Calculated properties

According to r²SCAN0, AuI in P42/ncm has a theoretical band gap of 4.0 eV.
In the lab, Sc2O3 (Ia-3) shows a refractive index of 1.9943 (cubic, at 589 nm). At the r2SCAN level, cubic Sc2O3 in Ia-3, #206 (after r2SCAN+rVV10 structural relaxation) (remark: of the electrons alone, at long wavelengths) shows a refractive index of 2.06 and a birefringence of 0.000.
Experimentally, PbTe (Fm-3m) has a = 6.46 Å (single crystal, 300 K). According to revPBE+D3, rocksalt PbTe in Fm-3m, #225 has a lattice constant a of 6.440 Å.
Measurements on Cs2Hg3S4 (Ibam) find an optical gap of 2.8 eV (roughly, at an unstated temperature). According to HSE06, Cs2Hg3S4 in Ibam, #72 has a theoretical least direct gap of 2.81 eV.
When HfPdSn (F-43m) is measured, the volume is 20.83 Å³/atom (diffraction). At the RPBE level, half-Heusler HfPdSn shows a volume of 22 Å³/atom.
As measured, Mo (Im-3m) has a = 3.147 Å (powder, 298 K, X-ray diffraction). According to r²SCANh, Mo in Im-3m, #229 has a lattice constant a of 3.145 Å.
According to vdW-DF2, WAl4 in Cm, #8 has a formation energy of -0.2 eV/atom.
At the HSEsol level, Cu2O(SO4) in C2/m, #12 shows a theoretical band gap of 3.4 eV.
Measurements on CsSmGeSe4 (P212121) find a band gap of 2.2 eV. At the r²SCAN0 level, CsSmGeSe4 in P212121 (remark: 4f levels left out) shows a theoretical least direct gap of 3.63 eV.
Experimentally, BP (F-43m) has a smallest direct gap of 4.25 eV (film, photo- and electroreflectance). According to r²SCAN-L, zincblende BP has a theoretical least direct gap of 3.45 eV.
In experiments on K3SmAs2S8 (C2/c), the volume is 27.49 Å³/atom (220 K, diffraction). At the r²SCAN+D4 level, K3SmAs2S8 in C2/c, #15 shows a volume of 27 Å³/atom.
At the PBEsol level, Magnéli phase V5O9 shows a magnetic moment of 0.5 μB/atom.